DFT results

According to HSE06+D3(BJ), monoclinic C₆H₂₀Cl₂N₂O₁₀ (space group C2/c) has a calculated smallest direct gap of 7.642 eV.

According to PBE0, Cd2LuSbO6 (space group C2/m) (on the lattice of Ca2LuSbO6) has a calculated smallest direct gap of 3.690 eV and a median energy of the optical transitions of 10.61 eV.

At the r2SCAN+D3(BJ) level, triclinic C₁₂H₁₂As₂S₂ (space group P-1) (at 3 GPa) shows a calculated smallest direct gap of 1.704 eV.

According to HSE06+D3, triclinic C₁₈H₁₆Cl₂N₄O₂Se₂ (space group P-1) has a calculated smallest direct gap of 3.119 eV and a hole mass (harmonic mean over directions) of 5.029 m_e.

According to M05, triclinic Sb₄Ta₂O₁₁ (space group P-1) has a calculated smallest direct gap of 4.653 eV.

At the HSE06 level, PbB2O3F2 (space group P31m) shows a calculated smallest direct gap of 7.068 eV and a hole mass (harmonic mean over directions) of 1.597 m_e.

At the HSE06@PBE level, rhombohedral Li₂HCl (space group R-3m) ((0001) plane strained biaxially by +1%) shows a calculated smallest direct gap of 5.074 eV.

According to r2SCAN, indium(II) telluride-I has a calculated smallest direct gap of 0.241 eV. In the lab, InTe (I4/mcm) shows a band gap of 0.4 eV (tetragonal TlSe-type, 77 K, scanning tunnelling spectroscopy).

At the HSE06 level, tetragonal Pb₂KCuS₂F₂ (space group P-4m2) shows a calculated smallest direct gap of 2.549 eV.

At the DD-r2SCANH level, triclinic C₁₈H₄Cl₄N₄S₄ (space group P-1) (at 0.5 GPa) (remark: doubtful: the k-mesh, or the interpolation on it, may be too coarse) shows a calculated smallest direct gap of 2.405 eV.

According to GFN1-xTB (tight binding), orthorhombic B₃N₂P (space group Fmm2) (at 2 GPa) has a calculated smallest direct gap of 0.888 eV.

According to HSE06, hexagonal antimony sesquioxide (space group P6₃mc) (at 8 GPa) has a calculated smallest direct gap of 1.459 eV and a hole mass (harmonic mean over directions) of 0.844 m_e. In experiments on Sb2O3 (orthorhombic, Pccn) at ambient pressure, the optical gap is 3.3 eV.

According to HSE06, tetragonal germanium(IV) selenide (space group I-42d) ((001) plane strained biaxially by +1.6%) has a calculated smallest direct gap of 2.818 eV, a hole mass (harmonic mean over directions) of 0.533 m_e, an energy relative to the unstrained cell of 0.722 meV/atom and a mean in-plane stress, positive in tension of 0.254 GPa. In the lab, unstrained GeSe2 (P21/c) shows a band gap of 2.5 eV (crystalline).

At the r2SCAN level, monoclinic C₃₈H₂₂ (space group P2₁/c) (at 2 GPa) shows a calculated smallest direct gap of 1.425 eV.

At the HSE06 level, MgZnSSe (space group Pm) (+1.6% biaxial strain in the (001) plane, other dimensions held) shows a calculated smallest direct gap of 3.061 eV.

At the HSE06 level, rhombohedral ScSbIn₂O₆ (space group R3) shows a calculated smallest direct gap of 2.676 eV.

According to HSEsol, monoclinic ordered Ga₀.₄Al₀.₃In₀.₃P₀.₄Sb₀.₆ (space group Cm) (at 6 GPa) has a calculated smallest direct gap of 0.778 eV.

According to GFN1-xTB (tight binding), trigonal carborundum (space group P3m1) (+2% [1-100] uniaxial strain, lateral dimensions fixed) has a calculated smallest direct gap of 2.879 eV. Measurements on unstrained SiC (3C, F-43m) find a smallest direct gap of 6.0 eV (298 K).

At the PBEsol+D3(BJ) level, Mg3Al2P4 (space group C2/c) shows a calculated smallest direct gap of 1.478 eV.

At the evGW0@r2SCAN level, SrLaGaO4 (space group I4mm) shows a calculated smallest direct gap of 5.702 eV.

According to HSE06, triclinic ordered BeSn₀.₅Ge₀.₅P₀.₅As₁.₅ (space group P1) (at 0.5 GPa) has a calculated smallest direct gap of 1.621 eV and a hole mass (harmonic mean over directions) of 0.205 m_e.

According to r2SCAN-L, CdI2-type silicon(IV) sulfide (at 2 GPa) has a calculated smallest direct gap of 2.243 eV.

According to PBEsol, LaSO (space group Cmce) (-3.6% biaxial strain in the (010) plane) has a calculated smallest direct gap of 2.025 eV.

At the HSEsol level, tetragonal POF (space group P4₁2₁2) shows a calculated smallest direct gap of 3.689 eV.